DFT results

Br$_{6}$HfV in P$\bar{3}$1m, No. 162 was studied in r2SCAN+D3(BJ), where its calculated band gap equals 1.5 eV.

Within HSE, H$_{2}$In$_{2}$O$_{2}$SSe in Pm, No. 6 is found to have a calculated band gap of 2.0 eV.

Sr2CdO3 in P-3m1 was studied in DD-RSH-CAM, where its calculated band gap equals 4.6 eV.

Within HSE12, IrLiS$_{2}$ in P$\bar{3}$m1, No. 164 is found to have a calculated band gap of 2.5 eV.

Within HSE, 2H-zinc monosulfide (uniaxially strained by +1.5% along [1$\bar{1}$00]) is found to have a calculated band gap of 3.2 eV. Measurements on unstrained ZnS (2H, P63mc) find a band gap of 3.91 eV (2 K, gap at Gamma).

Within HSE, lead diselenide (PbSe$_{2}$) in I4/mcm, No. 140 is found to have a calculated band gap of 0.3 eV.

AgAs$_{2}$In$_{3}$Te$_{2}$ in P$\bar{4}$m2, No. 115 was studied in B3PW91, where its calculated band gap equals 0.6 eV.

CaIr$_{2}$Y in P4/mmm, No. 123 was studied in HSE, where its calculated band gap equals 0.0 eV.

TaNbN in P4/nmm was studied in HSE, where its calculated band gap equals 0.0 eV.

Within MN15, SSe$_{3}$TeZn$_{5}$ in Imm2, No. 44 is found to have a calculated band gap of 3.3 eV.

Within SOGGA11-X, GeSi$_{3}$ in P$\bar{6}$m2, No. 187 (-3% (0001) biaxial strain) is found to have a calculated band gap of 2.5 eV.

Within HSE, tungsten diarsenide (WAs$_{2}$) in P6$_{3}$/mmc, No. 194 is found to have a calculated band gap of 0.0 eV.

BeZnTe2 in Pmn21 was studied in GGA-PBEsol, where its calculated band gap equals 1.8 eV.

Cl$_{6}$CsMoNa in P312, No. 149 was studied in HSE, where its calculated band gap equals 1.5 eV.

Within optPBE-vdW, BaN$_{2}$Zr in P4/nmm, No. 129 is found to have a calculated band gap of 1.1 eV. In the lab, BaN2Zr (P4/nmm) shows a band gap of 1.97 eV (polycrystal, optical absorption edge).

Al$_{2}$As$_{2}$InP in Immm, No. 71 was studied in HISS+SOC, where its calculated band gap equals 0.0 eV.

Cu$_{3}$Ga$_{2}$O$_{6}$Sc in C2/m, No. 12 was studied in HSE, where its calculated band gap equals 2.9 eV.

Mg2Ge in P-62m was studied in HSEsol, where its calculated band gap equals 0.0 eV. Measurements on Mg2Ge (Fm-3m) find a band gap of 0.74 eV (extrapolated to 0 K).

Within HSEsol, Ca$_{2}$CuSr in P4mm, No. 99 (in the unit cell of SrCa$_{2}$Au) is found to have a calculated band gap of 0.0 eV.

Within HSEsol, BPPt$_{4}$ in P4/mmm, No. 123 is found to have a calculated band gap of 0.0 eV.

Co$_{2}$LaSi$_{2}$ in Fmmm, No. 69 was studied in HSE12s+SOC, where its calculated band gap equals 0.0 eV.

Within HSE, FeSi in Pm-3m (+1% biaxial strain in the (001) plane) is found to have a calculated band gap of 0.0 eV. When unstrained FeSi (B20, P213) is measured, the band gap is 0.06 eV (approximate value).

Within HSE, LaSeO3F in P-1 is found to have a calculated band gap of 5.7 eV.

BiCuO$_{4}$ in Cmmm, No. 65 was studied in GGA-PBEsol, where its calculated band gap equals 0.0 eV.